First-principles data

At the r2SCAN level, Ti₃NiRh₂ in P4/mmm shows a DOS near EF (about ±0.2 eV) of 1.192 states/eV per atom.
According to sX-LDA, Rb₂KNbO₄ in I-42m has a calculated electronic band gap of 4.5 eV.
According to SevenNet-l3i5 (machine-learned potential), Mn2CoGa in F-43m (+3.6% biaxial strain in the (001) plane) has a min. optical phonon freq. at Γ (imag. as negative) of 21.93 cm⁻¹.
At the HSE06+D3(BJ) level, HgGaI₄ in P-1 shows a min. optical phonon freq. at Γ (imag. as negative) of 15.13 cm⁻¹.
At the PET-MAD-S 1.6 (machine-learned potential) level, TiNbMoP₃ in R3 shows a volume per atom of 15 A^3/atom.
According to evGW@r2SCAN, monoclinic HfO₂ (+3.38% shear strain between [001] and [010]) has a calculated minimum direct band gap of 6.527 eV. Measurements on unstrained HfO2 (monoclinic, P21/c) find a smallest direct gap of 5.61 eV (powder, 300 K, diffuse reflectance).
At the HISS+SOC level, LaCuAs in P-6m2 shows a DOS near EF (about ±0.2 eV) of 0.586 states/eV per atom and an avg. Fermi velocity vF of 3.922 10⁵ m/s.
According to WC, BaLaPd2Sb2 in P-3m1 has a DOS near EF (about ±0.2 eV) of 0.388 states/eV per atom.
At the r2SCAN+D3(BJ) level, Sr₂OIBr in Ima2 (remark: doubtful: it includes the strain energy of another functional's geometry) shows an E_f of -2.7 eV atom⁻¹.
According to r2SCAN, ordered Mg₀.₅Zn₀.₅S in I-42d has a calculated density of 3.035 g/cc, an average nearest-neighbour interatomic distance of 2.368 angstrom, a length of lattice vector a of 5.533 angstrom, a c of 10.99 angstrom and a min. NN distance for Zn of 2.344 angstrom.
According to LDA+SOC, MnFeSi₈ in Cmmm has a magnetization M of 0.0 Bohr magnetons per atom.
At the AM05 level, ScRhZn3Cd in R3m shows a volume per atom of 15 A^3/atom.
At the r2SCAN level, Y3Au3Ag3Al2Ga in Imm2 shows an average bond length from Ga to its 8 closest atoms of 3.058 angstrom.
At the MACE-MPA-0 (machine-learned potential) level, L12 NbZn3 in Pm-3m (remark: without LO-TO splitting) shows a highest Γ-point phonon frequency of 237 cm⁻¹.
At the PBEsol level, Mg₂Cd₃ZnO₆ in C2 shows an E_f of -1.6 eV atom⁻¹.
At the PET-OMAD-S+D3(BJ) (machine-learned potential) level, YSc₂In₂N₅ in R-3m (-2.25% biaxial strain in the (0001) plane) shows a strain-induced change in total energy of 16.56 meV atom⁻¹ and a mean in-plane stress (negative in compression) of -10.20 GPa.
According to PET-OMAD-S (machine-learned potential), Sc₃Ni₂Pt in P-3m1 has a volume per atom of 16 A^3/atom.
At the PET-OMAD-S (machine-learned potential) level, Rb₄H₃I in Pm-3m shows a bulk modulus B of 14 GPa.
According to HSE06, SnPtS3Se in Cm has a calculated minimum direct band gap of 1.859 eV.
At the HSE06 level, Sr₂Au in P-3m1 shows a calculated electronic band gap of 0.0 eV.
According to HSE06, MoPt₂Ni in P4/mmm has an E_f of -0.2 eV atom⁻¹.
At the HSE06 level, HfPtGa in P-6m2 shows a calculated electronic band gap of 0.0 eV.
At the PET-OMat-S+D3(BJ) (machine-learned potential) level, RbMg₄P₂As in P4/mmm shows a volume per atom of 24 A^3/atom.
At the HSE06 level, Cs₂KRbPt₂C₄ in Cm (-3% biaxial strain in the (010) plane, other dimensions held) (remark: without LO-TO splitting) shows a highest Γ-point phonon frequency of 1993 cm⁻¹.